Simulation summary

dimagnesium silicide (Fm-3m), under uniaxial strain of +3% in the [001] direction | HSE03 | calculated smallest direct gap: 2.227 eV; vs measured: unstrained Mg2Si (Fm-3m): smallest direct gap 2.17 eV (roughly, at 77 K, by reflectivity)
zinc germanium dinitride (R-3m) | PBE | calculated smallest direct gap: 0.880 eV; vs measured: ZnGeN2 (orthorhombic, Pna21): band gap 3.3 eV
lithium magnesium arsenide (LiMgAs) (F-43m) | HSE06 | calculated smallest direct gap: 2.537 eV
cadmium metaphosphate (P-31m) | HSE06 | calculated smallest direct gap: 6.665 eV
antifluorite disodium oxide, at 10 GPa | WC | calculated smallest direct gap: 2.581 eV
wurtzite AlN (P63mc) | PBE+D2 | calculated smallest direct gap: 4.184 eV; vs measured: band gap 6.2 eV (wurtzite, 300 K, direct)
cadmium zirconate (R-3) | LAK | calculated smallest direct gap: 4.196 eV
beta-cristobalite SiO2 (I-42d), +2% biaxial strain in the (001) plane | HSE06@PBE | calculated smallest direct gap: 7.508 eV; vs measured: unstrained SiO2 (P42/mnm): optical gap 8.75 eV (single crystal, 290 K, optical absorption threshold)
zinc-blende cadmium(II) selenide (F-43m), under uniaxial strain of -2.4% in the [001] direction | GW (G₀W₀@PBE) | calculated smallest direct gap: 1.204 eV; vs measured: unstrained CdSe (sphalerite, F-43m): band gap 1.7 eV (300 K, direct)
calcium magnesium arsenide (CaMg2As2) (P-3m1) | HSE06@PBE | calculated smallest direct gap: 2.406 eV
α-germanium monotelluride, +3% (11-20) biaxial strain, out-of-plane dimension fixed | RPBE | calculated smallest direct gap: 0.949 eV
cubic sodium tetraselenoantimonate | PBEsol | calculated smallest direct gap: 0.859 eV
InAl2P2As (I-4m2) | GW (G₀W₀@PBE) | calculated smallest direct gap: 2.468 eV
YScGaN3 (P3m1) | GW (G₀W₀@PBE) | calculated smallest direct gap: 2.589 eV
rock-salt caesium fluoride | GW (G₀W₀@PBE) | calculated smallest direct gap: 8.568 eV
B1 strontia, at 6 GPa | PBE0@PBE | calculated smallest direct gap: 5.765 eV; vs measured: SrO (Fm-3m): smallest direct gap 5.79 eV (at X, at an unstated temperature, by optical measurements, on a single crystal)